Benchmark for C6H6Cl2N2Pt (P21/c)

Volume. Calculations give 11.78 Å³/atom with r2SCAN+rVV10. Experiment gives 12.42 Å³/atom (293 K, diffraction).